r2SCAN meta-GGA gives Mg₅InTe₆ in R3̄m, no. 166 a V/N of 27.1 Å3/atom.
r²SCAN+rVV10 predicts that Bi₂Mn(TeO₆)(SeO₄)₂ in P3̄1c, no. 163 has a V/N of 14.3 Å3/atom.
r²SCAN+U gives PrNiO3 in Pnma a V/N of 11.3 Å3/atom. As measured, PrNiO3 (Pnma) has a volume of 11.09 Å³/atom (diffraction).
r2SCAN meta-GGA predicts that MoZn₁₂ in Im3̄, no. 204 has a V/N of 15.2 Å3/atom.
HSE06+D3 gives Pt2BP7F24 in R3m a V/N of 16.6 Å3/atom.
r2SCAN meta-GGA gives ThAl₄C₄ in P3̄m1, no. 164 a V/N of 13.2 Å3/atom.
r2SCAN meta-GGA predicts that GdDy₃Ni₄ in Pm, no. 6 has a V/N of 19.7 Å3/atom.
HSE06 hybrid DFT gives BiZrO₄ in P1̄, no. 2 a V/N of 13.2 Å3/atom.
r2SCAN meta-GGA gives Zn₁₃Ga₂O₁₆ in I4/mmm, no. 139 a V/N of 10.0 Å3/atom.
r²SCAN+rVV10 gives Li₂HfTe₃ in C2/m, no. 12 a V/N of 25.5 Å3/atom.
r2SCAN meta-GGA predicts that ZnGa₄As₄Te in I4̄, no. 82 has a V/N of 23.9 Å3/atom.
r2SCAN meta-GGA gives BaSe3 in P-421m a V/N of 29.0 Å3/atom. Experiment gives it a volume of 28.15 Å³/atom (diffraction).
r²SCAN+rVV10 predicts that CoAlHfTe3 in P-3m1 has a V/N of 26.5 Å3/atom.
r2SCAN meta-GGA gives TaNbC in Pnma, no. 62 a V/N of 13.9 Å3/atom.
r2SCAN meta-GGA gives FeGa3 in P42/mnm a V/N of 15.5 Å3/atom. Measurements on FeGa3 (P42/mnm) find a volume of 16.07 Å³/atom (diffraction).
r2SCAN meta-GGA gives Y₃Ag₂In in P3̄m1, no. 164 a V/N of 24.8 Å3/atom.
r2SCAN meta-GGA gives ordered Cs₀.₁₂₅K₀.₈₇₅ in Fm3̄m, no. 225 a V/N of 81.8 Å3/atom.
r²SCAN+rVV10 gives Tl₆HgTcP₈O₁₆F₁₆ in C2/m, no. 12 a V/N of 16.2 Å3/atom.
r²SCAN+rVV10 gives Mg₂SiSe₄ in I4̄, no. 82 a V/N of 25.2 Å3/atom.
r2SCAN meta-GGA gives Mg₈NbSb₃N₁₂ in P2, no. 3 a V/N of 10.7 Å3/atom.
r²SCAN+rVV10 gives Rb₄NaY₂TaO₈ in Cmce, no. 64 a V/N of 15.8 Å3/atom.
r2SCAN meta-GGA predicts that Pb3HfO8 in P-421m has a V/N of 13.7 Å3/atom.
r2SCAN meta-GGA predicts that Sc₂Hf₅Ta₃C₁₀ in R3̄m, no. 166 has a V/N of 12.0 Å3/atom.
r2SCAN meta-GGA gives Pd₃Au₇ in C2/m, no. 12 a V/N of 16.7 Å3/atom.
optB86b-vdW gives Zr₃Te₂ in I4/mmm, no. 139 a V/N of 25.1 Å3/atom.
r2SCAN meta-GGA gives Zn₅OS₄ in I4̄, no. 82 a V/N of 17.7 Å3/atom.
r2SCAN meta-GGA predicts that trizinc divanadate in P2₁/c, no. 14 has a V/N of 13.3 Å3/atom.
r2SCAN meta-GGA predicts that BaMo2S3 in P-1 has a V/N of 26.5 Å3/atom.
r2SCAN meta-GGA gives La₄Ni₃Ir in Pmm2, no. 25 a V/N of 23.1 Å3/atom.
r2SCAN meta-GGA predicts that Zr8Os13Si3 in P-3m1 has a V/N of 16.4 Å3/atom.
r2SCAN meta-GGA predicts that MgZnSnGeN₄ in Pc, no. 7 has a V/N of 12.6 Å3/atom.
DFT (PBEsol) predicts that wurtzite gallium monophosphide has a V/N of 20.1 Å3/atom. When GaP (F-43m) is measured, the volume is 20.24 Å³/atom (diffraction).